Sr2Cu4ZnSi3 in C222, Ga substituting for Si (4-fold site), 1 in 9; r2SCAN meta-GGA; ΔE_sub 0.0 eV
In2La6C in Fm-3m, neutral native In interstitial, supercell size: 36 atoms, reference: pure elements; r2SCAN+SOC (remark: doubtful: it includes the strain energy of another functional's geometry); formation energy E_f 0.4 eV
Ni3P (trinickel phosphide), slab model of the (001) surface, approximately 10 Å thick; TM; theoretical band-gap energy 0.0 eV
ordered Hf0.2Ti0.8N in I4/mmm; MACE-MPA-0 (machine-learned potential); c44 121.1 GPa; νH 0.248; longitudinal sound speed in the polycrystalline material 7.873 km s⁻¹; polycrystalline shear wave velocity 4.558 km s⁻¹; θD from the mean sound velocity 696.6 K
chalcopyrite zinc germanium phosphide; r2SCAN0; theoretical largest energy gap near the Fermi level 2.752 eV; theoretical HOMO-LUMO energy gap ΔEHL 2.752 eV [measured: band gap = 2.0 eV (single crystal, absorption edge and electroreflectance)]
B2 cobalt aluminide, Zn at the Al position, 1 in every 16 substituted; DFT (PBEsol); DOS within ~0.4 eV of EF 0.445 states/eV per atom
RuTi2 in Cmcm, (010) face, 13.2 Å thick; r2SCAN meta-GGA; surface formation energy 2.6 J/m²
RhCuSrSb2 in P4/nmm, (100) face, 4.5 Å thick; DFT (PBEsol); DOS within ~0.2 eV of EF 0.469 states/eV per atom
CdLiCsTe2 in I-4m2, (100) face, 4.6 Å thick; N12-SX; electron affinity (EA) 2.1 eV
Cs2AgFeCl6 (cesium silver iron chloride) in Fm-3m, neutral Cl vacancy, calculated in a cell of 40 atoms; ωB97X (remark: not the ground state); theoretical HOMO-LUMO energy gap ΔEHL 5.368 eV; M_tot per cell 19 Bohr magnetons; maximum spin magnetic moment on a single atom 4.057 Bohr magnetons
In3Al2N5 in Imm2; HSE06 hybrid DFT; theoretical largest energy gap near the Fermi level 1.564 eV; theoretical HOMO-LUMO energy gap ΔEHL 1.564 eV [measured: Al0.40In0.60N (alloy, P63mc): optical gap = 2.3 eV (film, 298 K, apparent gap, high residual carrier concentration, optical transmittance)]
Cu3PdAuPt in I4/mmm; PET-OMat-S (machine-learned potential); cell volume per atom 14 Å3/atom
GaNa3I4 in I4/mmm, Sn at the Ga position, 1 in every 4 substituted; DFT (PBEsol) (remark: doubtful); M_tot per cell 0.333 Bohr magnetons; maximum spin magnetic moment on a single atom 0.134 Bohr magnetons
Ti3AsSe3 in P63/m; r2SCAN+rVV10; DOS within ~0.4 eV of EF 0.653 states/eV per atom
Pd7Fe5 in C2/m, (100) face, 19.8 Å thick; DFT (PBEsol); surface formation energy 2.4 J/m²
RuNiSrGe2 in F222; rev-vdW-DF2; theoretical band-gap energy 0.0 eV
BiYO3 in R-3, (0001) face, 4.9 Å thick; DFT (PBEsol); electron affinity (EA) 1.2 eV
CoNi4 in I4/m, (110) surface, 3.9 Å film; PBEsol+DMFT; maximum dynamically screened moment of a d shell in the paramagnetic state 1.450 Bohr magnetons; largest equal-time local magnetic moment of any d shell 1.800 Bohr magnetons; m*/m_band 3.639
AgLi3F4 in Pm-3m; DFT (PBEsol); bulk modulus B0 68 GPa
FeMnTi2 in P4/mmm, (110) face, 6.2 Å thick; DFT (PBEsol); vacuum work function 4.6 eV
NiBa3Sb2O9 in P-3m1, neutral Sb vacancy, calculated in a cell of 30 atoms; r2SCAN meta-GGA (remark: doubtful: the run may have ended in a false, metastable or unconverged electronic or spin state); M_tot per cell 4.981 Bohr magnetons; maximum spin magnetic moment on a single atom 1.898 Bohr magnetons
InAu2Y, slab model of the (110) surface, approx. thickness 7 Å, Cu instead of the outermost Au; HISS; DOS within ~0.2 eV of EF 0.459 states/eV per atom
Nb3W6Ta2Mo in Immm; r2SCAN meta-GGA; cell volume per atom 17 Å3/atom
Hg2MgS3 in Cmc21; SevenNet-0 (machine-learned potential); polycrystalline shear modulus in the Voigt-Reuss-Hill approximation 14.01 GPa; VRH-averaged elastic modulus E 38.36 GPa; νH 0.369; longitudinal sound speed in the polycrystalline material 3.475 km s⁻¹; polycrystalline shear wave velocity 1.581 km s⁻¹; θD from the mean sound velocity 179.7 K
Co3Fe5 in P4/mmm; r2SCAN meta-GGA; DOS within ~0.4 eV of EF 0.331 states/eV per atom; near-EF spin polarization -18.36 %; maximum spin magnetic moment on a single atom 2.971 Bohr magnetons
PdRh2Nb in P4/mmm; WC; DOS within ~0.4 eV of EF 0.664 states/eV per atom
AlGa2In3As6 in P1, P at the As position (site 1 of 3), 1 in every 18 substituted; HSE06 hybrid DFT; theoretical largest energy gap near the Fermi level 0.955 eV; theoretical HOMO-LUMO energy gap ΔEHL 0.955 eV
Ga2Au4Y3 in C2/m; DFT (PBEsol); cell volume per atom 20 Å3/atom
Pd3Hf, slab model of the (0001) surface, approx. thickness 12 Å, Ni instead of the outermost Pd; r2SCAN meta-GGA; vacuum work function 4.7 eV
Sn3IrCa in I4mm; PET-OMAD-S (machine-learned potential); lowest zone-center optical phonon frequency (negative if imaginary) 38.82 cm^-1
InHg2CsSe4 in I222, Au at the Hg position, 1 in every 8 substituted; HSE06 hybrid DFT; theoretical largest energy gap near the Fermi level 1.685 eV; theoretical HOMO-LUMO energy gap ΔEHL 0.631 eV; M_tot per cell 1 Bohr magnetons; maximum spin magnetic moment on a single atom 0.233 Bohr magnetons
Zn2La4O in I4/mmm; r2SCAN meta-GGA; cell volume per atom 27 Å3/atom